| formula | space group | case | theory | remark | result | measured |
|---|---|---|---|---|---|---|
| LaSc$_{3}$S$_{4}$ | Pm-3m | +1.5% biaxial strain parallel to (001) | PBEsol | - | lowest zone-center optical phonon frequency (negative if imaginary) 88.24 1/cm | - |
| ZrAs$_{2}$O$_{6}$F$_{2}$ | P-3m1 | - | r2SCAN+D3(BJ) | - | electron effective mass 0.66 m0 | - |
| TaSe$_{2}$H | R3m | fixed TaS$_{2}$H cell | r2SCAN+D3(BJ) | - | calculated min. direct gap 2.217 eV | - |
| wurtzite ZnS | P63mc | +0.75% uniaxial strain along [1-100] | PBEsol | - | mean atomic volume 19.3 A^3/atom | unstrained ZnS (P63mc): volume 19.81 Å³/atom (diffraction) |
| InPbCrF$_{6}$ | P3 | - | rVV10 | - | electron effective mass 1.10 m0 | - |
| B2 MnRh | - | +1.6% biaxial strain parallel to (110) | r2SCAN+rVV10 | - | magnetic moment 2.08 μB per atom | - |
| Mn2Fe4Al5Sn | Imm2 | - | r2SCAN | - | magnetic moment 1.13 μB per atom | - |
| NbFeIr$_{6}$ | P-6m2 | - | PET-OMat-S (machine-learned potential) | not the ground state | mean atomic volume 14.6 A^3/atom | - |
| CuAl$_{7}$ | C2/m | - | PET-OMat-S (machine-learned potential) | - | mean atomic volume 15.7 A^3/atom | - |
| Co2Al2Ge | P-3m1 | - | PBEsol | - | mean atomic volume 13.2 A^3/atom | - |
| Cd3TiRh4 | P4/mmm | - | PBEsol | - | mean atomic volume 15.5 A^3/atom | - |
| discandium carbide | P-3m1 | +1% biaxial strain in (0001), no Poisson relaxation | r2SCAN | without LO-TO splitting | ω$_{max}$(Γ) 458 1/cm | - |
| TaW$_{2}$Mo | Immm | - | PBEsol | without LO-TO splitting | ω$_{max}$(Γ) 252 1/cm | - |
| NaAu$_{2}$PSe$_{4}$ | I222 | P = 1.5 GPa | r2SCAN | - | calculated electronic band gap 1.07 eV | - |
| VSe2 | R3m | at 1 GPa | r2SCAN+D3(BJ) | - | unit-cell parameter a 3.317 angstrom; lattice constant c 18.69 angstrom; D$_{calc}$ 5.843 g/cm3; mean nearest-neighbour distance 2.481 angstrom; shortest V–neighbor distance in the first coordination shell 2.480 angstrom; maximum first-shell bond length around vanadium 2.484 angstrom | - |
| CSi$_{3}$ | Cm | - | r2SCAN | without LO-TO splitting | ω$_{max}$(Γ) 738 1/cm | - |
| Zn4GeSe5 | I4 | - | PET-OMAD-S (machine-learned potential) | without LO-TO splitting | ω$_{max}$(Γ) 198 1/cm | - |
| palladium | R-3m | - | WC | - | mean atomic volume 14.7 A^3/atom | Pd (Fm-3m): volume 14.71 Å³/atom (diffraction) |
| YSc4InN6 | P-3m1 | - | LDA | - | enthalpy of formation -1.85 eV/atom | - |
| PdV2O6 | P-1 | on the lattice of CuV2O6 | TPSSh | - | calculated electronic band gap 1.83 eV | - |
| CaMgIn$_{2}$ | Fm-3m | - | optPBE-vdW | - | mean atomic volume 25.9 A^3/atom | - |
| Nb2SiP | P4mm | - | r2SCAN | - | product of resistivity and electron mean free path in the ab plane 10.64 10⁻¹⁶ Ω m²; ρ × λ parallel to the c axis 49.26 10⁻¹⁶ Ω m² | - |
| HfCo$_{3}$Zn$_{2}$ | P4/mmm | - | optB88-vdW | doubtful: it includes the strain energy of another functional's geometry | enthalpy of formation -0.18 eV/atom | - |
| CdPt$_{5}$Sb | P4/mmm | - | HSE06 | - | lowest zone-center optical phonon frequency (negative if imaginary) 70.67 1/cm | - |